{"compound": "lutetium tetraboride", "space_group": "P4/mbm", "method": "r2SCAN", "mean atomic volume [Å³/atom]": 10}
{"compound": "RaB3O5Cl", "space_group": "P-421m", "method": "r2SCAN", "mean atomic volume [Å³/atom]": 14}
{"compound": "Co5B2P", "space_group": "I4/mcm", "method": "r2SCAN", "mean atomic volume [Å³/atom]": 9}
{"compound": "Rb7Br9", "space_group": "P2/m", "method": "r²SCAN+rVV10", "mean atomic volume [Å³/atom]": 35}
{"compound": "Cs2Pb2O3", "space_group": "I213", "method": "r²SCAN+rVV10", "mean atomic volume [Å³/atom]": 26}
{"compound": "LuRu2Si2", "space_group": "I4/mmm", "expt.": "volume 16.11 Å³/atom (diffraction)", "method": "r2SCAN", "mean atomic volume [Å³/atom]": 16}
{"compound": "YPd2Si", "space_group": "Pnma", "method": "PBE", "mean atomic volume [Å³/atom]": 18}
{"compound": "NiMnO2(OH)2", "space_group": "P21/c", "method": "r²SCAN+rVV10", "mean atomic volume [Å³/atom]": 7}